DFT results

Compound; Symmetry; Case; Functional; Remark; Result; experimental value
La2LuAlO6; R-3; -; SevenNet-l3i5 (machine-learned potential); doubtful: the cell is unstable against strain in DFT; "elastic constant C44 51.79 GPa; ν (Hill average) 0.329; polycrystalline P-wave velocity 5.702 km s⁻¹; aggregate shear-wave velocity VS 2.876 km s⁻¹; θD from the mean sound velocity 409.2 K"; -
hexagonal molybdenum phosphide; -; under biaxial strain of -0.75% in the (0001) plane; CHGNet 0.3.0 (machine-learned potential); without LO-TO splitting; highest-frequency Γ mode without LO–TO splitting 271 cm⁻¹; unstrained MoP (P-6m2): highest zone-centre phonon 409 cm⁻¹ (single crystal, Raman at room temperature)
titanium orthosilicate; P6₃; at the lattice parameters of GeSiO₄; r2SCANh; -; calculated electronic band gap 5.7 eV; -
SrAl₂ZrO₆; P4/mmm; under 2 GPa; r2SCAN; -; volumetric strain -0.908 %; -
Al3P2As; Pmm2; +3.6% shear strain between [001] and [100]; PBEsol; -; calculated electronic band gap 1.0 eV; -
Ga₃AlP₃Sb; Pmm2; at the lattice parameters of Ga₃AlAs₃Sb; PBEsol; -; hole effective mass mh* harmonically averaged over directions 0.112 m0; -
Pb₆SeTe₅; P3̄m1; -2% uniaxial deformation along [112̄0]; PBEsol; -; "strain energy Es 2.019 meV/atom; σ (uniaxial, tension positive) -0.989 GPa"; -
GaAl₃N₄; P4̄3m; under biaxial strain of -2% in the (001) plane; WC; -; calculated electronic band gap 3.2 eV; Al0.75Ga0.25N (alloy, wurtzite, P63mc): band gap 5.25 eV (film, 300 K, deep-UV photoluminescence)